{"formula": "Sc₂AlInN₄", "sg": "Imma", "case": "pressurized to 3 GPa", "xc": "DFT (PBE)", "calculated smallest direct gap [eV]": 0.981}
{"formula": "YBa₂NbO₆", "sg": "P4/mmm", "xc": "DFT (PBE)", "remark": "doubtful: the gap is so narrow that the bands may be inverted", "mean electron mass [electron masses]": 0.49}
{"formula": "HfSiO₄", "sg": "F-43m", "xc": "MACE-MPA-0+D3(BJ) (machine-learned potential)", "volume [Å³ per atom]": 23, "experimental value": "HfSiO4 (I41/amd): volume = 10.73 Å³/atom (diffraction)"}
{"formula": "Nb₄N", "sg": "Pm-3m", "xc": "DFT (PBEsol)", "density of states within about 0.2 eV of the Fermi level [states/eV per atom]": 0.957}
{"formula": "Cs₂LiVS₄", "sg": "Fddd", "case": "[010] axis strained uniaxially by +1.2%", "xc": "MACE-MPA-0 (machine-learned potential)", "energy relative to the unstrained cell [meV/atom]": 0.268, "uniaxial stress, positive in tension [GPa]": 0.217}
{"formula": "PtIrSi₂", "sg": "Pmn2₁", "xc": "MACE-MPA-0 (machine-learned potential)", "remark": "without LO-TO splitting", "top optical phonon [cm⁻¹]": 407}
{"formula": "DyTaO₄", "sg": "P2/c", "case": "under biaxial strain of +1% in the (010) plane", "xc": "DFT (PBEsol)", "net moment [μB per atom]": 0.8}
{"formula": "Ag₃Cu₃Sn₂", "sg": "Pm", "case": "under biaxial strain of -3% in the (001) plane", "xc": "DFT (PBEsol)", "density of states within about 0.2 eV of the Fermi level [states/eV per atom]": 0.255, "energy relative to the unstrained cell [meV/atom]": 11.00, "mean in-plane stress, positive in tension [GPa]": -3.253}